{"compound": "tetragonal Sr2HgGe", "space_group": "P4/mmm", "system": "P4/mmm atomic arrangement with 67% mixed pairs", "method": "DFT (PBEsol)", "refractive index at 193 nm": 0.784}
{"compound": "CsGeBr3", "space_group": "P4/mmm", "method": "DFT (PBEsol)", "refractive index at 193 nm": 2.018, "extinction coefficient at 193 nm": 0.647}
{"compound": "tetragonal Ag4CuAl5", "space_group": "P4/mmm", "system": "at the lattice parameters of Rh4CuAl5", "method": "DFT (PBEsol)", "remark": "doubtful: two programs disagree under PBEsol", "refractive index at 193 nm": 0.760, "extinction coefficient at 193 nm": 1.717}
{"compound": "rhombohedral AuRhO2", "space_group": "R-3m", "method": "DFT (r2SCAN)", "remark": "doubtful: two programs disagree under PBEsol", "refractive index at 193 nm": 1.823}
{"compound": "tetragonal CaRhP", "space_group": "P42/mmc", "method": "DFT (r2SCAN)", "refractive index at 193 nm": 1.794, "extinction coefficient at 193 nm": 1.262}
{"compound": "orthorhombic ScAl4N5", "space_group": "Immm", "method": "DFT (PBEsol)", "refractive index at 193 nm": 2.967, "extinction coefficient at 193 nm": 0.825, "long-wavelength refractive index (mean over directions)": 2.515, "lab value": "Al0.8Sc0.2N (wurtzite, P63mc): refractive index = 2.124 (film, at 1550 nm, in the basal plane, prism coupling)"}